DFT results

Q: What does LDA give for tungsten rhenium oxide (WRe₃O₁₂) in Pmm2 (+1.6% uniaxial strain along [100])?
A: The calculated E_gap is 0.0 eV.

Task: estimate the PBE0 result for sodium niobium oxide (NaNbO₃) in R3m (+1.6% uniaxial strain along [0001]).
Answer: calculated E_gap 4.7 eV
As measured, NaNbO3 (Pbcm) has an optical gap of 3.5 eV (at an unstated temperature, by electron energy-loss spectroscopy, on a polycrystal).

Task: estimate the HSE06 result for rubidium scandium silver bromide (Rb₂ScAgBr₆) in I4/mmm.
Answer: calculated E_gap 4.2 eV

Task: estimate the LDA result for MgTlH3 in Pm-3m (+1% biaxial strain in the (110) plane).
Answer: calculated E_gap 0.7 eV

Q: What does HSE06@PBE give for NaAgClBr in R3m?
A: The calculated E_gap is 3.6 eV.

Task: estimate the PBE0+D3(BJ)-ATM result for Mg₄SnSiO₈ in F4̄3m.
Answer: calculated E_gap 5.8 eV

Task: estimate the PBEsol result for HfZrO4 in P21/c.
Answer: calculated E_gap 3.7 eV

Q: What does LDA give for ordered Hf₀.₅Zr₀.₅S₂ in P4/mmm?
A: The calculated E_gap is 0.0 eV.

Q: What does r2SCAN give for W5Ge3 in P63/mcm (on the lattice of Ta5Ge3)?
A: The calculated E_gap is 0.0 eV.

Task: estimate the PBE0 result for tetragonal BTO in P4mm (+1% biaxial strain in the (100) plane, other dimensions held).
Answer: calculated E_gap 4.1 eV
Experimentally, BaTiO3 (P4mm) has a band gap of 3.3 eV (n-type).

Task: estimate the HSE06@PBE result for Na₃Cl₂Br in I4/mmm (+3% biaxial strain in the (110) plane, other dimensions held).
Answer: calculated E_gap 5.7 eV

Q: What does r2SCAN give for Sr2AlNbO6 in P4/mmm (-2% biaxial strain in the (100) plane)?
A: The calculated E_gap is 0.8 eV.

Task: estimate the mBJ result for Cd₃SSeTe in P3m1.
Answer: calculated E_gap 1.2 eV

Task: estimate the WC result for PbCdSeTe in R3m.
Answer: calculated E_gap 0.0 eV

Q: What does PBEsol give for cubic ZIS?
A: The calculated E_gap is 1.3 eV.
In the lab, it shows a band gap of 2.4 eV (spinel, 80 K, photoluminescence and resonant Raman).

Task: estimate the PBE+D3(BJ) result for Hf2SSe3 in P3m1.
Answer: calculated E_gap 0.2 eV
Experimentally, Hf2SSe3 (alloy, P-3m1) has a band gap of 1.35 eV (300 K, optical absorption edge).

Task: estimate the AM05 result for ordered GaTe₀.₅S₀.₅ in P4/mmm (at 4 GPa).
Answer: calculated E_gap 0.0 eV

Task: estimate the BLYP result for titanium tungsten oxide (TiWO₅) in Amm2 (+1.6% uniaxial strain along [010]).
Answer: calculated E_gap 0.0 eV

Task: estimate the PBE result for Mn2Fe3Co3 in Pmm2 (remark: doubtful).
Answer: calculated E_gap 0.0 eV

Q: What does GW (G0W0 from PBE) give for zinc-blende ZnS?
A: The calculated E_gap is 3.3 eV.
In the lab, it shows a band gap of 3.6 eV (sphalerite, at Γ).

Q: What does LDA give for MoTaSnSe6 in P3m1 (at 4 GPa)?
A: The calculated E_gap is 0.0 eV.

Task: estimate the GW (G0W0 from PBEsol) result for zinc-blende cadmium sulphide.
Answer: calculated E_gap 1.9 eV
Experiment gives it a band gap of 2.42 eV (sphalerite, 298 K).

Task: estimate the PBE result for tungsten rhenium sulfide (W₃ReS₈) in P6̄m2 (at 0.5 GPa).
Answer: calculated E_gap 0.0 eV

Q: What does GW (G0W0 from PBE) give for lead tin titanium oxide (Pb₂SnTiO₆) in P4mm?
A: The calculated E_gap is 3.3 eV.